{"formula": "MgBa₅", "sg": "P4/mmm, tetragonal", "xc": "PET-MAD-S 1.6 (machine-learned potential)", "mean atomic volume [Å^3/atom]": 57.4}
{"formula": "Ga₄In₄Mg", "sg": "I4/mmm, tetragonal", "xc": "PET-OMat-S (machine-learned potential)", "remark": "doubtful: it relaxed to a cell whose proportions differ from the given one's by over 8%", "mean atomic volume [Å^3/atom]": 22.8}
{"formula": "Ni₂Zr₂Sc", "sg": "P4/mbm, tetragonal", "xc": "GGA-PBEsol", "mean atomic volume [Å^3/atom]": 17.2}
{"formula": "Sc3AlN4", "sg": "P-43m", "xc": "DFT-LDA", "mean atomic volume [Å^3/atom]": 12.9}
{"formula": "Ga₂PdRu", "sg": "P4/mmm, tetragonal", "xc": "r2SCAN meta-GGA", "mean atomic volume [Å^3/atom]": 13.9}
{"formula": "Ba2Pt6SiAs", "sg": "R-3m", "xc": "MACE-MPA-0 (machine-learned potential)", "mean atomic volume [Å^3/atom]": 21.7}
{"formula": "Ni3AgCu2Al8", "sg": "Pm", "xc": "EAM (force field)", "remark": "doubtful: it relaxed to a cell whose proportions differ from the given one's by over 8%", "mean atomic volume [Å^3/atom]": 14.9}
{"formula": "PtNiCu3", "sg": "Imm2", "xc": "r2SCAN+rVV10", "mean atomic volume [Å^3/atom]": 12.0}
{"formula": "Ni₂W", "sg": "Immm, orthorhombic", "xc": "r2SCAN meta-GGA", "mean atomic volume [Å^3/atom]": 12.1}
{"formula": "CsKNa2Se2", "sg": "P4mm", "xc": "PET-OMat-S (machine-learned potential)", "mean atomic volume [Å^3/atom]": 32.6}
{"formula": "Zn₃AuPdNi", "sg": "I4/mmm, tetragonal", "xc": "r2SCAN meta-GGA", "mean atomic volume [Å^3/atom]": 13.7}
{"formula": "Bi₂MgTe₄", "sg": "R-3m, rhombohedral", "xc": "r2SCAN+D3(BJ)", "mean atomic volume [Å^3/atom]": 32.5}
{"formula": "ordered AlSb₀.₂₅P₀.₇₅", "sg": "P-43m, cubic", "xc": "HSE06 hybrid DFT", "mean atomic volume [Å^3/atom]": 22.5}
{"formula": "InAg₆Sb", "sg": "I4/mmm, tetragonal", "xc": "MS-PBEl", "mean atomic volume [Å^3/atom]": 19.0}
{"formula": "Sn₂HfMg", "sg": "R-3m, rhombohedral", "xc": "GGA-PBEsol", "mean atomic volume [Å^3/atom]": 22.3}
{"formula": "V4ZnAlC2", "sg": "Amm2", "xc": "r2SCAN meta-GGA", "mean atomic volume [Å^3/atom]": 11.8}
{"formula": "HgZnPd₁₂Fe₂", "sg": "I4/mmm, tetragonal", "xc": "PET-OMat-S (machine-learned potential)", "mean atomic volume [Å^3/atom]": 15.2}
{"formula": "La₅P₄S", "sg": "I4/mmm, tetragonal", "xc": "GGA-PBEsol", "mean atomic volume [Å^3/atom]": 26.3}
{"formula": "HgAuS", "sg": "C2/m, monoclinic", "xc": "MACE-MPA-0 (machine-learned potential)", "mean atomic volume [Å^3/atom]": 26.5}
{"formula": "CaOBr", "sg": "C2/m, monoclinic", "xc": "MACE-MPA-0+D3(BJ) (machine-learned potential)", "mean atomic volume [Å^3/atom]": 21.7}
{"formula": "actinium oxychloride", "sg": "P4/nmm, tetragonal", "xc": "GGA-PBEsol", "mean atomic volume [Å^3/atom]": 20.8, "measured": "volume = 21.31 Å³/atom (diffraction)"}
{"formula": "Sc₄GaC₂Bi", "sg": "P-6m2, hexagonal", "xc": "r2SCAN+D3(BJ)", "mean atomic volume [Å^3/atom]": 17.7}
{"formula": "PdRu₃Zr₂Si₃", "sg": "Amm2, orthorhombic", "xc": "GGA-PBEsol", "mean atomic volume [Å^3/atom]": 14.9}
{"formula": "ZnKP", "sg": "P6₃/mmc, hexagonal", "xc": "GGA-PBEsol", "mean atomic volume [Å^3/atom]": 23.6, "measured": "volume = 24.48 Å³/atom (diffraction)"}